When potassium manganese trifluoride in No. 62 is calculated with vdW-DF2 (remark: not the ground state), the largest spin moment on one atom is 4.561 μB. Measurements on it find an ordered moment of 4.8 μB (for Mn, give or take 0.2, at 10 K, by neutron diffraction, on a powder).
We ran optB88-vdW on Bi6Se4S2Te3 in No. 8 (remark: doubtful: it includes the strain energy of another functional's geometry) and found that its energy of mixing from Bi2Se2Te and Bi2S2Te in the R3m structure is 4.228 meV/atom.
We ran HSE on Si-site Pd in β-moly disilicide (1/18 substitution) (remark: doubtful: it includes the strain energy of another functional's geometry) and found that its substitution energy is 1.1 eV.
We ran GGA-PBEsol on V3WB8 in No. 191 and found that its bulk modulus is 312 GPa.
We ran r²SCAN on Sn-site Ga (next to 4 Ge) in Si3Ge2Sn in No. 8 (1/6 substitution) and found that its lattice constant a is 17.64 Å, its lattice constant b is 3.965 Å, its lattice constant c is 8.031 Å, its mean distance from the doped site to its 4 nearest neighbours is 2.439 Å and its change in volume per atom is -1.344 %.
We ran GGA-PBEsol on the (001) surface of VAlF5 in Immm (11.3 Å film) and found that its ionization energy is 5.3 eV.
When ZnCdGe2N4 in Pc is calculated with vdW-DF-C09, the hole mass (harmonic mean over directions) is 0.464 m_e.
We ran LDA on CrSeBr in P3m1 and found that its lowest optical phonon at the zone centre (negative if imaginary) is 125.3 cm⁻¹.
When a neutral missing Ag atom in Sc4RuAg in No. 123 (supercell size: 24 atoms) is calculated with r²SCAN, the density of states within about 0.4 eV of the Fermi level is 1.083 states/eV per atom.
When a neutral Zr vacancy (site 1 of 3) in HfZr3WC5 in R3m (30-atom cell, from the pure elements) is calculated with HSE (remark: doubtful: it includes the strain energy of another functional's geometry), the formation energy is 10.4 eV.
We ran AM05 on elpasolite K2LiAlH6 and found that its formation energy is -0.2 eV per atom.
We ran rVV10 on HfSnS4 in No. 26 and found that its bulk modulus is 37 GPa.